Calculated properties

| compound | symmetry | system | method | remark | result | lab value |
|---|---|---|---|---|---|---|
| Cs₂CuInCl₆ | Fm3̄m | - | r²SCAN | - | density 4.079 g/cm³; mean distance to the nearest neighbour 2.761 Å; lattice constant a 10.23 Å; mean distance from the Cu site to its 6 nearest neighbours 2.545 Å | - |
| Nb₂TiMo₃ | Cmm2 | - | PBEsol | without LO-TO splitting | highest zone-center phonon frequency 255 cm-1 | - |
| Rb₂LiBiCl₆ | Fm3̄m | - | evGW0@r2SCAN | - | theoretical band gap 6.01 eV | - |
| Cd2ZnS3 | P3m1 | - | HSE06 | without LO-TO splitting | highest zone-center phonon frequency 325 cm-1 | - |
| Cu₂TlAlSe₄ | I4̄ | - | HSE06 | - | mean electron effective mass 0.10 m_e | - |
| glaserite-type Cs₃NaMo₂O₈ | - | - | SCAN | - | theoretical band gap 5.08 eV | - |
| iridium monoboride (IrB) | Cmcm | - | CHGNet 0.3.0 (machine-learned potential) | - | volume 10.6 Å³/atom | - |
| ZnY₂ | P4/mmm | - | r²SCAN | - | density 5.103 g/cm³; mean distance to the nearest neighbour 3.157 Å; lattice constant a 3.559 Å; lattice constant c 12.49 Å; mean distance from the Zn site to its 13 nearest neighbours 3.260 Å | - |
| ScCdGa | P6̄m2 | - | LDA (VWN) | - | theoretical band gap 0.00 eV | - |
| NbTa₂W₃ | Cmm2 | - | r²SCAN | - | density 16.52 g/cm³; mean distance to the nearest neighbour 2.754 Å; lattice constant a 3.213 Å; lattice constant b 4.574 Å; lattice constant c 13.76 Å; mean distance from the Nb site to its 14 nearest neighbours 3.011 Å | - |
| Ga₃AlAsSb₃ | Pmm2 | (100) in-plane biaxial strain of -1.2% | PBEsol | - | theoretical band gap 0.33 eV | - |
| SnPbAuCl₇ | P1 | - | PBEsol | without LO-TO splitting | highest zone-center phonon frequency 345 cm-1 | - |
| InScAl₃N₅ | R3m | +1.2% [0001] uniaxial strain | MACE-MPA-0 (machine-learned potential) | - | energy relative to the unstrained cell 1.509 meV/atom; uniaxial stress, positive in tension 3.236 GPa | - |
| BeCN₂ | I4̄m2 | external pressure of 10 GPa | r²SCAN | - | theoretical smallest direct gap 4.254 eV | - |
| NaMgAsO₄ | I4̄ | - | MACE-MPA-0 (machine-learned potential) | - | elastic constant C44 24.60 GPa; Poisson's ratio (Hill average) 0.299; longitudinal speed of sound in a polycrystal 5.100 km/s; transverse speed of sound in a polycrystal 2.728 km/s; elastic Debye temperature 360.1 K | - |
| CdSe | Fm-3m | - | HSE06 | doubtful | theoretical smallest direct gap 2.001 eV | CdSe (hexagonal, P63mc): band gap = 1.7 eV |
| Sc₂SnSe | R3̄m | in the unit cell of Sc₂GeSe | r²SCAN | without LO-TO splitting | highest zone-center phonon frequency 277 cm-1 | - |
| Cs₃La₃Te₅S | Cm | - | MACE-MPA-0 (machine-learned potential) | - | bulk modulus 24 GPa | - |
| Ti6Ga2C | P4/mmm | +2% uniaxial strain along [001], other dimensions held | PET-MAD-S 1.6 (machine-learned potential) | without LO-TO splitting | highest zone-center phonon frequency 718 cm-1 | - |
| MgZn₂N₂ | P3̄m1 | (0001) plane strained biaxially by +2%, remaining dimensions unchanged | r²SCAN | - | mean distance to the nearest neighbour 2.115 Å; shortest distance from Zn to its first shell of neighbours 2.050 Å; longest distance from Zn to its first shell of neighbours 2.050 Å | - |
| Ta3N2 | R-3c | - | MACE-MPA-0 (machine-learned potential) | - | formation energy -1.01 eV/atom | - |
| Sn₂Cd₂Se₃Te | Pm | - | SevenNet-l3i5 (machine-learned potential) | doubtful: it relaxed to a cell whose proportions differ from the given one's by over 8%; without LO-TO splitting | highest zone-center phonon frequency 141 cm-1 | - |
| HfGa₂Al₃ | P4̄m2 | - | TM | - | volume 17.3 Å³/atom | - |
| Ni₅Cd | P4/mmm | - | r²SCAN | - | net magnetic moment 0.54 μB/atom | - |
| TiTa₂Nb₃ | P4/mmm | - | PBEsol | without LO-TO splitting | highest zone-center phonon frequency 209 cm-1 | - |
| SrMgO₂ | R3̄m | - | rigid-ion Morse (force field) | - | volume 13.0 Å³/atom | - |
| molybdic oxide (MoO₃) | P4̄2₁m | - | PET-MAD-S 1.6 (machine-learned potential) | - | volume 14.2 Å³/atom | MoO3 (Pnma): volume = 12.69 Å³/atom (diffraction) |
| Zr₄Ta₄Se₃S | I4mm | in the unit cell of Ti₄Ta₄Se₃S | HSEsol | - | density of states within about 0.4 eV of the Fermi level 0.376 states/eV per atom | - |
| Sr₂ThLi₂Se₅ | C2/m | in the unit cell of Sr₂ThLi₂S₅ | PBEsol | - | lowest optical phonon at the zone centre (negative if imaginary) 65.03 cm⁻¹ | - |
| Cd₃Hg₂Te₅ | Imm2 | - | HSE12 | - | theoretical band gap 1.05 eV | - |
| tetragonal silicon(IV) sulfide | - | (110) in-plane biaxial strain of -0.8% | LDA | - | volume 20.3 Å³/atom | unstrained SiS2 (I-42d): volume = 21.34 Å³/atom (diffraction) |
| Li2GaVO4 | I-4 | - | HSEsol | without LO-TO splitting | highest zone-center phonon frequency 718 cm-1 | - |